C6Br3I3 (C2/c) by r²SCAN+D3(BJ) → hole effective mass (harmonic mean over directions) 1.164 m0
Hg2ZnSeTe2 (P3m1) by DFT-r2SCAN → unit-cell parameter a 4.437 Å, lattice parameter c 10.98 Å, calculated density 7.102 g cm⁻³, average nearest-neighbor distance 2.696 Å
VRe (R-3m) by DFT-r2SCAN → density of states within about 0.2 eV of the Fermi energy 0.741 states/eV per atom, mean carrier speed at the Fermi energy 5.570 10⁵ m/s, ΔE (vs. Imma phase) 387.2 meV atom⁻¹
CoPtPd2 (I-4m2) by DFT-r2SCAN → computed bandgap energy 0.00 eV
PtCuPO2 (Cmc2_1) by MACE-MPA-0 (machine-learned potential) → average volume per atom 14.2 Å³/atom
C4H12Br4FeAs (F-43m) by DD-RSH-CAM → maximum atom-resolved spin moment 4.311 μB
Sc2ZrTiCo4 (P4/mmm), under biaxial strain of +1.2% in the (100) plane by DFT-r2SCAN (remark: doubtful) → lattice parameter c 6.327 Å, calculated density 6.258 g cm⁻³, average nearest-neighbor distance 2.680 Å, shortest Ti–neighbor distance in the first coordination shell 2.659 Å, d_max from Ti to its first coordination shell 2.700 Å, strain perpendicular to the (100) plane -0.774 %
V5Mo2 (I4/mmm) by DFT-r2SCAN → average volume per atom 13.9 Å³/atom
WMo6 (C2/m) by DFT-r2SCAN → shortest W–neighbor distance in the first coordination shell 2.736 Å, d_max from W to its first coordination shell 2.737 Å
Sc3Au2Ga (P4/mmm) by DFT (LDA) → E_form -0.82 eV/atom
ST12 germanium by PET-OMat-S (machine-learned potential) → average volume per atom 21.6 Å³/atom [expt.: volume = 20.45 Å³/atom (diffraction)]
KAlO2 (potassium aluminate) (P6_3/mmc) by SevenNet-l3i5 (machine-learned potential) → E_form -2.34 eV/atom [expt.: KAlO2 (Pbca): formation enthalpy = -1141 kJ/mol (298 K)]
Ga2AlB2Sb5 (R3m) by PET-MAD-S 1.6 (machine-learned potential) (remark: without LO-TO splitting) → highest phonon wavenumber at q = 0 (without LO–TO splitting) 585 1/cm
FeSc2Si2 (Immm) by SevenNet-0 (machine-learned potential) → bulk modulus K 113 GPa
Ag9Cu (P4/m), under biaxial strain of +3% in the (100) plane by DFT-r2SCAN → density of states within about 0.2 eV of the Fermi energy 0.262 states/eV per atom, E_strain 6.344 meV atom⁻¹, average in-plane stress (tensile positive) 1.861 GPa
CoTeCl (P2_1/m) by vdW-DF2 → computed bandgap energy 0.47 eV